Re3SnSbAs5 in Fmm2 by r2SCAN+rVV10 -> volume per atom 17.9 Å3/atom
Na2AgSb in R3m by r2SCAN+rVV10 -> volume per atom 24.1 Å3/atom [lab value: Na2AgSb (Cmcm): volume 26.50 Å³/atom (diffraction)]